Calculations on N₂SiZn [R3̄m, No. 166] (at 2 GPa) with PET-OMat-S+D3(BJ) (machine-learned potential) yield a cell volume per atom of 8 Å3/atom.
Calculations on Sc2GaAlN4 [P4/mmm] with r²SCAN yield a cell volume per atom of 10 Å3/atom.
With N12, we obtain for HfInZr [I4mm, No. 107] a cell volume per atom of 22 Å3/atom.
With SevenNet-0 (machine-learned potential), we obtain for S₂Sc [C2/m, No. 12] a cell volume per atom of 20 Å3/atom.
Calculations on 3R-S₂W (at 6 GPa) with GFN1-xTB (tight binding) yield a cell volume per atom of 16 Å3/atom. When S2W (R3m) at ambient pressure is measured, the volume is 17.74 Å³/atom (diffraction).
Calculations on Cd₃PbS₃Te [P3m1, No. 156] with HISS yield a cell volume per atom of 30 Å3/atom.
Calculations on Al₃CoCu₃Ni₂Zn₃ [Cmm2, No. 35] with GGA-PBEsol yield a cell volume per atom of 12 Å3/atom.
Calculations on L12 TiPd3 [Pm-3m] (+1% biaxial strain in the (001) plane) with HSE yield a cell volume per atom of 15 Å3/atom. In the lab, unstrained TiPd3 (Pm-3m) shows a volume of 13.94 Å³/atom (diffraction).
With r²SCAN, we obtain for CoCrCu₂O₄ [C2/m, No. 12] (+2.4% biaxial strain in the (001) plane) (remark: doubtful: the run may have ended in a false, metastable or unconverged electronic or spin state) a cell volume per atom of 11 Å3/atom.
With GGA-PBEsol, we obtain for Bi₆Ca₄O₁₃ [Amm2, No. 38] a cell volume per atom of 16 Å3/atom.
With DFT-LDA, we obtain for Al₅Ti [C2/m, No. 12] a cell volume per atom of 16 Å3/atom.
With SOGGA11, we obtain for Ru₂SnZr [Fm3̄m, No. 225] a cell volume per atom of 17 Å3/atom.
With SG4, we obtain for TiPtHg [P4/nmm] a cell volume per atom of 17 Å3/atom.
Calculations on Ba₂NaSr [Pmmm, No. 47] with TM yield a cell volume per atom of 54 Å3/atom.
With GGA-PBEsol, we obtain for Sc2ZrPd3 [P4/mmm] a cell volume per atom of 18 Å3/atom.
With DFT-LDA, we obtain for ZrTe2 [P63mc] a cell volume per atom of 28 Å3/atom.
With r²SCAN, we obtain for BiCl₆InRb₂ [R3, No. 146] a cell volume per atom of 35 Å3/atom.
With r²SCAN, we obtain for CdLiO₂Rb [P3m1, No. 156] a cell volume per atom of 16 Å3/atom.
Calculations on Ga3NP2 [I-4m2] (-2% uniaxial strain along [001]) with GGA-PBEsol yield a cell volume per atom of 17 Å3/atom.
Calculations on NiPtRuW [Pmmm, No. 47] with HSE yield a cell volume per atom of 14 Å3/atom.
Calculations on AgAs₃Ti₂ [P4̄m2, No. 115] with DFT-LDA yield a cell volume per atom of 16 Å3/atom.
Calculations on CoCuGe₂Hf₂ [P3m1, No. 156] with MACE-MPA-0 (machine-learned potential) yield a cell volume per atom of 16 Å3/atom.
Calculations on C₂PSbSc₄ [P6̄m2, No. 187] with PET-OMat-S (machine-learned potential) yield a cell volume per atom of 17 Å3/atom.
Calculations on BaCuGa₂Zn [I4̄m2, No. 119] with rMS-RPBEl yield a cell volume per atom of 22 Å3/atom.
With rVV10, we obtain for MoS₄V [P2/m, No. 10] a cell volume per atom of 18 Å3/atom.
Calculations on GaPt₂Y₃ [P4/mmm, No. 123] with PET-OMat-S (machine-learned potential) yield a cell volume per atom of 22 Å3/atom.
Calculations on AgAu₃ [Cmmm, No. 65] with GGA-PBEsol yield a cell volume per atom of 17 Å3/atom.
Calculations on AlCuNiZr [P6₃mc, No. 186] with HSE yield a cell volume per atom of 15 Å3/atom.
Calculations on CuAgZnGeS4 [I-4] with r²SCAN yield a cell volume per atom of 20 Å3/atom.
With r²SCAN+SOC, we obtain for GeO₈SiSr₄ [F222, No. 22] a cell volume per atom of 16 Å3/atom.
With SOGGA, we obtain for AgAu₄In [C2/m, No. 12] a cell volume per atom of 17 Å3/atom.
With r²SCAN+D3(BJ), we obtain for Hf₂MoS₄Se₄Ta [C2/m, No. 12] (remark: not the ground state) a cell volume per atom of 22 Å3/atom.